{"compound": "BeHg3S4", "space_group": "P-43m", "system": "+2.4% biaxial strain in the (001) plane", "method": "vdW-DF3-opt1", "remark": "doubtful: the gap is so narrow that the bands may be inverted", "reciprocal of the direction-averaged inverse hole effective mass [mₑ]": 0.894}
{"compound": "Al5CoRu5Nb", "space_group": "I-4m2", "method": "TASK", "density of electronic states g(E) within roughly 0.4 eV on either side of the Fermi level [states/eV per atom]": 0.503}
{"compound": "Bi2AcLi2Ag", "space_group": "P-3m1", "method": "SevenNet-0 (machine-learned potential)", "remark": "without LO-TO splitting", "highest optical phonon frequency at Γ [cm^-1]": 254}
{"compound": "Pd2CrO6", "space_group": "C2/m", "system": "spins ferromagnetic", "method": "HSE06", "remark": "doubtful: the run may have ended in a false, metastable or unconverged electronic or spin state", "highest spin moment of any atom [Bohr magnetons]": 2.316}
{"compound": "NiFe7", "space_group": "Pmmm", "method": "LDA", "remark": "doubtful: it includes the strain energy of another functional's geometry", "ΔE_f [eV/atom]": 0.12}
{"compound": "Sn3In", "space_group": "I-42d", "method": "rVV10", "ΔE_f [eV/atom]": 0.03}
{"compound": "Rh3Mn2Cd", "space_group": "P4/mmm", "method": "r²SCAN", "D_calc [g/cm^3]": 9.984, "average nearest-neighbor distance ⟨d_NN⟩ [Å]": 2.635, "unit-cell parameter a [Å]": 3.038, "c-axis length [Å]": 9.566, "avg. NN distance at the Cd site (14 neighbors) [Å]": 2.950}
{"compound": "hawleyite (cadmium(II) sulfide)", "method": "SCAN", "volume per atom [A^3/atom]": 25.1, "experiment": "volume 24.81 Å³/atom (diffraction)"}